Simulation summary

r²SCAN run on Rb3EuF7 (Cm) finished: d_NN(Eu–F) = 2.18 angstrom, d_NN(Rb–F) = 2.72 angstrom
r²SCAN run on hexagonal YCo2 intermetallic (P6/mmm) finished: modulus of elasticity in shear = 49.5 GPa, tensile modulus = 129 GPa, Poisson's coefficient ν = 0.30, ρ = 6.51 g/cm3, bulk modulus (K) = 104 GPa, universal anisotropy factor A_U = 0.26
r²SCAN+rVV10 run on Y4Sb3Se (Cmmm) finished: R(450 nm) = 36 %, R(550 nm) = 37 %, R(633 nm) = 34 %, R(650 nm) = 34 %
r²SCAN shifted to the HSE06 gap run on Ra2SrRhO6 (Fm-3m) finished: α_direct at λ = 589 nm = 32 per μm, ideal solar cell efficiency η (thickness L = 0.5 μm, direct absorption) = 23.1 %
r²SCAN run on rankinite (Ca3Si2O7) finished: C46 = -3.3 GPa
r²SCAN with spin–orbit coupling run on tetragonal Si2BP (I-42d) finished: SOC-induced valence-band spin splitting = 0.00 meV, conduction-band spin splitting Δ_c = 0.00 meV
r²SCAN run on monoclinic Ag3AuZn6 intermetallic (P2_1/m) finished: Ag 4d PDOS at E_F (states/eV/Ag atom) = 0.040, Au 5d PDOS at E_F (states/eV/Au atom) = 0.062, Zn 3d PDOS at E_F (states/eV/Zn atom) = 0.005
r²SCAN+rVV10 run on cubic Cs2NaCmCl6 (Fm-3m) finished: principal EFG component V_zz at the Cs site = 0.00 ×10²¹ V/m², principal EFG component V_zz at the Na site = 0.00 ×10²¹ V/m², principal EFG component V_zz at the Cm nucleus = 0.00 ×10²¹ V/m², principal EFG component V_zz at the Cl site = 2.67 ×10²¹ V/m², (V_xx − V_yy)/V_zz at the Cl site = 0.00, Cl quadrupolar coupling constant C_Q (absolute value) = 5.27 MHz
r²SCAN run on orthorhombic Mn4Pd5In intermetallic (Pmmm) finished: d_NN(Mn–Pd) = 2.71 angstrom, d_NN(Pd–In) = 2.82 angstrom
r²SCAN run on orthorhombic lanthanum manganese boride LaMn2B6 (Immm) finished: fractional change in magnetic moment per fractional change in volume = 1.84, bulk modulus (K) = 191 GPa
r²SCAN+U run on triclinic Na2Co5Mo4O16Cl4 (P-1) finished: Cl 3p PDOS per atom integrated over occupied states = 5.7, normalized first moment of the occupied Cl 3p projected density of states about the VBM = -1.77 eV
r²SCAN run on tetragonal Ca2Cu4InSn3 intermetallic (P-4m2) finished: ρ = 6.42 g/cm3
r²SCAN run on hexagonal La3Ir2In3 intermetallic (P-62m) finished: CIELAB lightness L* = 81, a* = 0.00, color parameter b* = 12, CIELAB chroma = 12
r²SCAN+rVV10 run on Ca8Sb5P (I-4) finished: average Bader charge of Ca = 1.38 e, average Bader charge of Sb = -1.81 e, average Bader charge of P = -2.04 e
HSE run on hexagonal Pt2InBi intermetallic (P-6m2) finished: calculated bandgap = 0.00 eV
r²SCAN run on YCu5In7 (Imm2) finished: average volume per atom = 18.6 Å3/atom
HSE run on SrMo6S8 (R-3) finished: largest principal hole effective mass = 1.2 m0, hole density-of-states effective mass = 2.1 m0, effective density of states in the valence band at 300 K = 7.5e+19 cm⁻³
r²SCAN run on Pd8Te (I4/mmm) finished: d_NN(Pd–Pd) = 2.76 angstrom, d_NN(Pd–Te) = 2.78 angstrom
r²SCAN+rVV10 run on C4H10BaN8O6 (P-1) finished: hole density-of-states effective mass = 19 m0, effective density of states in the valence band at 300 K = 2.1e+21 cm⁻³, splitting of the top two valence bands = 0.00 eV
r²SCAN run on tetragonal beryllium oxide BeO (I4/m) finished: Bader volume averaged over Be sites = 1.4 Å^3, Bader volume averaged over O sites = 14.5 Å^3
r²SCAN run on orthorhombic Ta13Mo3 intermetallic (Amm2) finished: Ta 5d PDOS per atom integrated over occupied states = 4.0, centroid of the occupied Ta 5d PDOS (E_F = 0) = -1.82 eV, Mo 4d PDOS per atom integrated over occupied states = 5.3, centroid of the occupied Mo 4d PDOS (E_F = 0) = -2.00 eV
r²SCAN run on hexagonal zirconium nickel aluminum germanide Zr3NiAl3Ge2 (P-62m) finished: Bader volume averaged over Zr sites = 15.2 Å^3, Bader volume averaged over Ni sites = 23.7 Å^3, Bader volume averaged over Al sites = 10.3 Å^3, Bader volume averaged over Ge sites = 25.9 Å^3
r²SCAN+U+rVV10 run on orthorhombic Cr2O2BrF (Pmm2) finished: E_form = -2.14 eV/atom
r²SCAN run on monoclinic Cu2Au2Zn intermetallic (C2/m) finished: Bader volume averaged over Cu sites = 11.8 Å^3, Bader volume averaged over Au sites = 18.6 Å^3, Bader volume averaged over Zn sites = 11.3 Å^3
r²SCAN+rVV10 run on monoclinic CuSeF (C2/m) finished: ρλ along the worst axis = 495 ×10⁻¹⁶ Ω m²
r²SCAN run on cubic Mo6PtGa intermetallic (Pm-3) finished: C11 = 501 GPa, C12 = 146 GPa, C44 = 96.9 GPa
r²SCAN run on cubic BaRhSn intermetallic (P2_13) finished: D(E_F) = 0.80 per eV per atom
r²SCAN+U run on tetragonal bismuth copper oxide Bi2CuO4 (I4cm) finished: highest spin moment in any atom-centred sphere = 0.64 μB, splitting between spin-up and spin-down bands averaged over the top 1 eV of filled states = 0.004 eV, mean spin-splitting energy over the first 1 eV of the unoccupied bands = 0.002 eV, energy change from the most favourable altermagnetic order to the most favourable competing order = 2.2 meV per magnetic atom; vs experiment: Bi2CuO4 (P4/ncc): ordered moment 0.93 μB (for Cu, 1.5 K, neutron powder diffraction)
r²SCAN+rVV10 run on rhombohedral barium silver antimonide BaAgSb (R3m) finished: effective mass of electrons in the (001) plane = 0.64 m0, electron m* (∥ c) = 1.4 m0
r²SCAN run on cubic rubidium thallium fluoride RbTl4F12 (Im-3m) finished: principal EFG component V_zz at the Rb site = 0.00 ×10²¹ V/m², principal EFG component V_zz at the Tl site = -6.40 ×10²¹ V/m², (V_xx − V_yy)/V_zz at the Tl site = 0.00, principal EFG component V_zz at the F site = 17.0 ×10²¹ V/m², (V_xx − V_yy)/V_zz at the F site = 0.06
r²SCAN run on tetragonal hafnium titanium aluminum nitride HfTi2AlN (P4/mmm) finished: average Bader charge of Hf = 1.06 e, average Bader charge of Ti = 1.10 e, average Bader charge of Al = -1.19 e, average Bader charge of N = -2.07 e
r²SCAN run on monoclinic strontium erbium neptunium nitride Sr2ErNpN4 (P2/m) finished: d_NN(Np–N) = 2.17 angstrom, d_NN(Er–N) = 2.36 angstrom, d_NN(Sr–N) = 2.61 angstrom